Formula & Space group & Case & Theory & Remark & Result & measured \\
\hline
Al₂GaInO₆ & R3m & - & GGA-PBEsol & - & VRH shear modulus G 81.96 GPa; VRH-averaged elastic modulus E 216.7 GPa; C$_{11}$ 309.1 GPa; C$_{12}$ 197.5 GPa; C$_{13}$ 119.3 GPa & - \\
HfNbO₄ & I4₁md & - & PBEsol+DMFT & - & largest long-lived d-shell local moment in the paramagnetic state 0.591 μB; max. d-shell μ$_{inst}$ 1.490 μB; quasiparticle mass enhancement 1.704 & - \\
Ge$_3$Si$_2$ & I4$_1$/amd & - & HSE & - & formation energy per atom 0.02 eV atom⁻¹ & - \\
B$_2$PAs & Pmc2$_1$ & +2.4% biaxial strain parallel to (001), zero out-of-plane strain & HSE & without LO-TO splitting & ω$_{max}$(Γ) 770 cm^-1 & - \\
VWGe2Si2 & P4mm & - & revTPSS & - & electronic density of states near the Fermi level (within about 0.2 eV) 0.329 states/eV per atom & - \\
MgScIrPt & F-43m & - & PET-OMAD-S (machine-learned potential) & - & C$_{11}$ 147.6 GPa; C$_{12}$ 148.7 GPa; C$_{44}$ 89.43 GPa & - \\
Hf2WN & Immm & - & SevenNet-l3i5 (machine-learned potential) & without LO-TO splitting & ω$_{max}$(Γ) 519 cm^-1 & - \\
Sc2HfTe4 & Cmmm & - & r²SCAN & - & lowest ω$_{opt}$(Γ) (< 0 if imaginary) 38.53 cm^-1 & - \\
MgCd$_4$SSe$_4$ & Imm2 & - & SCAN+rVV10 & - & calculated E$_g$ 1.30 eV & - \\
Ti$_3$Pt$_2$CoAl$_3$ & P-62m & - & HSE & - & lowest ω$_{opt}$(Γ) (< 0 if imaginary) 102.1 cm^-1 & - \\
VCo & P2/m & - & r²SCAN & - & electronic density of states near the Fermi level (within about 0.4 eV) 0.826 states/eV per atom; highest Γ-point phonon frequency of the simulation cell 318.7 cm^-1 & - \\
Cu2 S1 Se1 Sn1 Te1 & No. 4 & - & GGA-PBEsol & - & highest Γ-point phonon frequency of the simulation cell 289.2 cm^-1; ΔE$_{mix}$ vs. Cmc21 Cu$_2$SnSSe$_2$ and Cmc21 Cu$_2$SnSTe$_2$ 4.205 meV atom⁻¹ & - \\
XA-type Fe$_2$CoSi & - & (001) biaxial strain, ε = -0.75% & r²SCAN & - & electronic density of states near the Fermi level (within about 0.2 eV) 0.501 states/eV per atom; avg. Fermi velocity v$_F$ 3.921 10⁵ m/s; spin polarisation near the Fermi level -4.07 %; highest spin magnetic moment among all atomic sites 2.825 μB; total energy per atom referenced to zero strain 0.833 meV atom⁻¹; average of the two in-plane principal stresses (tension taken as positive) -1.935 GPa & - \\
Hf$_3$Pt$_2$Au & P4/mmm & - & OFR2 & - & atomic volume 18.2 A^3/atom & - \\
KClF$_2$ & R-3m & - & r²SCAN & - & atomic volume 22.9 A^3/atom & - \\
MgCaTe$_2$ & P4/mmm & - & PET-OMAD-S (machine-learned potential) & - & bulk modulus K 47 GPa & - \\
Zn4SSe3 & P3m1 & - & r²SCAN & - & atomic volume 21.9 A^3/atom & - \\
K$_2$SrLa$_3$Ca$_6$ & I4mm & - & HISS & - & calculated E$_g$ 0.00 eV & - \\
RbBaBi & P63/mmc & - & AM05 & - & formation energy per atom -0.81 eV atom⁻¹ & - \\
magnesite (MgCO3) & R-3c & -3% uniaxial strain along [1-100] & PET-OMat-S+D3(BJ) (machine-learned potential) & - & atomic volume 9.3 A^3/atom & unstrained MgCO3 (R-3c): volume = 9.32 Å³/atom (diffraction) \\
chalcopyrite CuInSe$_2$ & - & - & GGA-PBEsol & - & VRH shear modulus G 22.49 GPa; VRH-averaged elastic modulus E 60.28 GPa; C$_{11}$ 80.50 GPa; C$_{12}$ 54.00 GPa; C$_{13}$ 54.15 GPa; C$_{33}$ 81.35 GPa & shear modulus = 21.81 GPa (polycrystal, 295 K, from pulse-echo speeds of sound), Young's modulus = 58.94 GPa (polycrystal, 295 K, from pulse-echo speeds of sound) \\
Sr$_2$Au & Fm-3m & - & r²SCAN & - & atomic volume 37.0 A^3/atom & - \\
CaPbTe2 & P4/mmm & - & GGA-PBEsol & - & lowest ω$_{opt}$(Γ) (< 0 if imaginary) 33.16 cm^-1 & - \\
CaRh$_2$GaGe & I4mm & - & optB86b-vdW & - & formation energy per atom -0.76 eV atom⁻¹ & - \\
YGa$_3$N$_4$ & Pmm2 & lattice fixed to that of InGa$_3$N$_4$ & HSE & without LO-TO splitting & ω$_{max}$(Γ) 733 cm^-1 & - \\
AlB$_3$P$_4$ & Cm & (010) biaxial strain, ε = -0.8% & CHGNet 0.3.0 (machine-learned potential) & - & total energy per atom referenced to zero strain 1.020 meV atom⁻¹; average of the two in-plane principal stresses (tension taken as positive) -1.371 GPa & - \\
Mg2CdZnS4 & R3m & - & GGA-PBEsol & - & static ε$_r$ 8.1 & - \\
MgScCu$_2$ & Fm-3m & +2% biaxial strain parallel to (111), zero out-of-plane strain & HSE & - & calculated E$_g$ 0.00 eV & - \\
Sr$_2$Rh & Fm-3m & - & HSE & - & formation energy per atom -0.15 eV atom⁻¹ & - \\
Cs$_2$CaCd$_2$S$_4$ & C2/m & uniaxial [100] strain of +2.4% & GGA-PBEsol & - & atomic volume 28.4 A^3/atom & - \\
BaHfF$_6$ & R-3m & - & r²SCAN & - & mean high-frequency relative permittivity 2.328; static refractive index n(0) averaged over directions 1.526; signed birefringence (n$_ε$ − n$_ω$) 0.030 & - \\
Ca$_2$Mg$_3$Au & R-3m & - & r2SCAN+SOC & doubtful: it includes the strain energy of another functional's geometry & formation energy per atom -0.34 eV atom⁻¹ & - \\